formula & symmetry & system & method & remark & result & observed \\
\hline
B2 HfCo(110) surface & - & 8.9 Å film & PBE & - & magnetic moment 0.01 μB per atom & - \\
AuAg & P-6m2 & (11-20) surface, 8.6 Å film & PBEsol & - & work function 4.68 eV & - \\
ferroelectric LiNbO3 & R3c & (11-20) surface, 7.8 Å film & vdW-DF2 & - & theoretical smallest direct gap 2.959 eV & bulk LiNbO3 (R3c): smallest direct gap 3.8 eV (single crystal, optical absorption) \\
ordered In$_{0.5}$Al$_{0.5}$N & P3m1 & O$_{\mathrm{i}}^{0}$, 36-atom cell & PBEsol & - & largest shift of a host atom 0.668 Å & - \\
Mn$_5$O$_8$ & C2/m & Mn$_{\mathrm{i}}^{0}$, 26-atom cell & PBE & doubtful: the moment doesn't fit the electron count, so bands are partly filled on this k-mesh & theoretical gap between filled and empty levels 0.000 eV & - \\
ordered CoGe$_{0.25}$Si$_{0.75}$ & R3 & V$_{\mathrm{Co}}^{0}$ (next to 6 Co, 2 Ge and 5 Si), 32-atom cell & LDA & - & mean outward shift of the defect site's first shell of neighbours -0.033 Å; largest shift of a host atom 0.113 Å & - \\
Ba$_2$AgSb & Fm-3m & - & PBEsol & - & volume 34.2 Å³ per atom & - \\
PtNi$_3$(100) surface & C2/m & 12.7 Å film & EAM (force field) & - & surface energy 2.25 J/m² & - \\
TaNbAl6 & C2/m & - & LDA & - & density of states within about 0.4 eV of the Fermi level 0.166 states/eV per atom & - \\
Pt(110) surface & - & 6.9 Å film & RPBE+SOC & - & density of states within about 0.2 eV of the Fermi level 1.640 states/eV per atom & - \\
VOCl & Pmmn & isolated sheet, 1 layer & PBE+D3(BJ) & - & density of states within about 0.2 eV of the Fermi level 0.758 states/eV per atom; spin polarisation near the Fermi level 100 %; largest spin moment on one atom 1.879 μB & - \\
PtS$_2$ & P-3m1 & under -0.8% of biaxial strain in the (0001) plane & LDA & - & theoretical gap between filled and empty levels 0.109 eV & - \\
MgHg2 & I4/mmm & neutral H interstitial, 27-atom cell, Hg-rich & PBE & - & formation energy 0.81 eV & - \\
Co3Ge2S2 & R-3m & - & WC & - & density of states within about 0.4 eV of the Fermi level 0.612 states/eV per atom; spin polarisation near the Fermi level 4.21 %; largest spin moment on one atom 0.113 μB & - \\
Nb$_2$C(100) surface & Pnma & 5.4 Å film & r2SCAN & - & density of states within about 0.2 eV of the Fermi level 0.930 states/eV per atom & - \\
PdNiGaAs(100) surface & Pmn2$_1$ & 3.5 Å film & r2SCAN+rVV10 & doubtful: it includes the strain energy of another functional's geometry & surface energy 1.27 J/m² & - \\
AgCuO & P4322 & (100) surface, 8.8 Å film & PBEsol & - & work function 5.45 eV & - \\
GeSiN$_2$O & P2$_1$ & S$_{\mathrm{N}}$ (next to 2 Ge and 1 Si), 12.5% S & HSEsol & - & theoretical widest gap near the Fermi level 2.026 eV; theoretical gap between filled and empty levels 1.455 eV; net spin moment of the cell 1 μB; largest spin moment on one atom 0.318 μB & - \\
ordered Si$_{0.5}$Ge$_{0.5}$O$_2$(100) surface & P-42$_1$m & 8.7 Å film & PET-OMat-S (machine-learned potential) & - & surface energy 0.87 J/m² & - \\
CuSb$_2$GaSe$_5$ & P3m1 & isolated sheet, 1 layer & LDA & - & density of states within about 0.2 eV of the Fermi level 0.196 states/eV per atom & - \\
rocksalt RbF & - & - & r2SCAN & - & volume 22.4 Å³ per atom & volume 22.43 Å³/atom (diffraction) \\
VWSi$_4$ & Cmmm & - & PET-OMat-S (machine-learned potential) & - & formation energy -0.38 eV per atom & - \\
LiMnO$_2$ & P2/c & Sn$_{\mathrm{Mn}}$, 1 in 8 & mBJ & - & net spin moment of the cell 3 μB; largest spin moment on one atom 3.820 μB & - \\
ordered W$_{0.25}$Mo$_{0.75}$O$_3$ & Amm2 & isolated sheet, 1 layer & HSE06 & - & theoretical band gap 1.14 eV & - \\